crystal  symmetry  case  method  result  expt.
ScSb3Se4Te2  Cm  -  rev-vdW-DF2  atomic volume 29 A^3/atom  -
NaBiPb2O6  C2/m  -  HSE06  mean distance d_avg of the 5 nearest atoms from the Pb site 2.146 Å  -
α-MoO3  -  (100) in-plane biaxial strain of +1.6%  r²SCAN+rVV10  computed minimum vertical band gap 3.238 eV  MoO3 (orthorhombic alpha-MoO3, Pnma): smallest direct gap 3.2 eV (nanostructure, diffuse reflectance spectroscopy)
C8H6O2  P2_1/c  -  evGW@r²SCAN  computed minimum vertical band gap 5.754 eV  -
SnNi4S4  I-42m  -  r2SCAN  atomic volume 16 A^3/atom  -
Cd5Cu  Cmmm  -  r2SCAN  density 8.833 g/cc; mean nearest-neighbour distance 2.949 Å; unit-cell parameter a 4.290 Å; b lattice parameter 12.69 Å; cell length c 4.319 Å; minimum nearest-neighbour distance for Cu 2.950 Å  -
SmS2  P21/c  -  PBEsol  magnetic moment 1.7 μB per atom  -
LuInO3  R3c  -  PBEsol  Voigt–Reuss–Hill shear modulus 61.82 GPa; VRH Young's modulus 164.3 GPa; second-order elastic constant C11 270.8 GPa; second-order elastic constant C12 147.0 GPa; second-order elastic constant C13 110.3 GPa; second-order elastic constant C33 197.6 GPa  -